Calculated properties

Within DFT-PBEsol, Zr4CN3 (R-3m) (at 3 GPa) is found to have a lowest ω_opt(Γ) (< 0 if imaginary) of 129.3 1/cm. Within AM05, Sr2LaTaO6 (C2/m) is found to have a computed smallest valence-to-conduction band gap at the same k-point of 3.862 eV. Ti2RhPtPb2 (P-6m2) was studied in OFR2, where its volume equals 17.8 Å3/atom. Within DFT-PBEsol, Ta3Nb3As3SbP2 (C2) is found to have a formation energy of -0.66 eV atom⁻¹. Within hybrid DFT (HSE06), BaSr2Zn (P4/mmm) is found to have a formation energy of -0.05 eV atom⁻¹. Within DFT-PBEsol, LuRuIrGa2 (I-4m2) is found to have a mean density of states in a window of roughly ±0.2 eV centred on EF of 0.425 states/eV per atom, a GH of 21.32 GPa, an E_VRH of 60.97 GPa, a c11 of 175.0 GPa, a c12 of 117.6 GPa and a c13 of 133.9 GPa. KTlInTaSe4 (I222) was studied in r2SCAN+D3(BJ), where its electron band mass equals 1.02 m_e. Within DFT (r2SCAN), Co4AsP3SeS3 (R3) is found to have a directionally averaged hole effective mass (harmonic mean) of 0.491 m_e, a highest phonon frequency at q = 0 for the cell used in the calculation of 453.0 1/cm and a mixing energy relative to Co4P4SeS3 and Co4As4SeS3 in the R3 structure of 17.05 meV/atom. Na2LaO6I (R-3) was studied in r2SCAN+rVV10, where its formation energy equals -1.88 eV atom⁻¹. BaAg2SiS2Te2 (C2) was studied in SCAN+rVV10, where its volume equals 26.8 Å3/atom. BaSr2CaTe4 (Cmmm) was studied in PBEsol+D3(BJ)-ATM, where its computed energy band gap equals 1.29 eV. Ta2WSnS8 (P3m1) was studied in hybrid DFT (HSE06), where its mean density of states in a window of roughly ±0.4 eV centred on EF equals 0.299 states/eV per atom. In experiments on FeCo2Ga (Fm-3m), the band gap is 0 eV (metallic, no gap). Within HSE03, L21 FeCo2Ga is found to have a computed energy band gap of 0.00 eV. Sc3MgAg2 (P4/mmm) was studied in DFT (r2SCAN), where its volume equals 21.1 Å3/atom. Within SevenNet-l3i5 (machine-learned potential), Sr2Pt2GaGe (P4mm) (remark: doubtful: it relaxed to a cell whose proportions differ from the given one's by over 8%) is found to have a formation energy of -0.77 eV atom⁻¹. CsBaCO3F (P-6m2) was studied in r2SCAN+D4, where its total (electronic + ionic) dielectric constant equals 8.0.